Zr4Au4AlGa3 in P-43m, #215, +1% uniaxial strain along [001] by HSE06 -> calculated E_g^dir 0.935 eV, median photon energy hν for optical transitions 3.108 eV, energy relative to the unstrained structure 0.738 meV atom⁻¹, tension-positive uniaxial stress 1.153 GPa
C6FI2N3O6 in C2 by HISS+SOC -> calculated E_g^dir 3.025 eV
AgAuCl4 in C2/m, +3% uniaxial strain along [001] by evGW0@r2SCAN -> calculated E_g^dir 3.449 eV
PbZn2O3 in Immm, #71 by HSE06 -> calculated E_g^dir 2.899 eV, hole effective mass m_h* harmonically averaged over directions 0.717 m_e, G_Hill 49.93 GPa, Young's modulus (Voigt–Reuss–Hill average) 133.4 GPa, Poisson's ratio from the Hill-averaged bulk and shear moduli 0.336, v_L (polycrystal) 4.886 km s⁻¹
Mg2Cd5Te7 in R3m, #160 by HSE06 -> calculated E_g^dir 1.857 eV
C6H4N2Se in P2_1/c, #14, at 6 GPa by rVV10 -> calculated E_g^dir 2.685 eV
SeO2 in Pmc2_1, #26, at 1 GPa by B1WC -> calculated E_g^dir 5.400 eV
Cs2Cu2Cd2Se3S in Cm, +1.5% uniaxial strain along [100] by PBEsol -> calculated E_g^dir 1.973 eV
SrHfO3 in P6_3/mmc, #194 by DD-PBE0 -> calculated E_g^dir 5.881 eV; vs measured: SrHfO3 (Pnma): band gap = 6.1 eV (film, spectroscopic ellipsometry)
Cd2Mg3Se5 in I-4m2, #119 by r2SCAN0 -> calculated E_g^dir 3.438 eV
alpha-Si3N4 in P31c, +5.4% shear strain between [0001] and [11-20] by DD-r2SCANH -> calculated E_g^dir 7.084 eV; vs measured: unstrained Si3N4 (P31c): optical gap = 5.6 eV (powder, diffuse reflectance edge)
Al6Se5S in P3m1, #156, at 1 GPa by revPBE0 -> calculated E_g^dir 3.901 eV
monoclinic HfO2, -2.25% biaxial strain in the (001) plane by GW (G0W0 from PBE) -> calculated E_g^dir 5.785 eV; vs measured: unstrained HfO2 (monoclinic, P21/c): smallest direct gap = 5.61 eV (powder, 300 K, diffuse reflectance)
KZnF3 in Pm-3m, #221, on the lattice of KPdF3 by r²SCAN -> calculated E_g^dir 5.449 eV
ZrSiC2 in R3m, #160 by PBEsol -> calculated E_g^dir 0.759 eV
Ag3TiF7 in Cm, #8 by LDA -> calculated E_g^dir 1.321 eV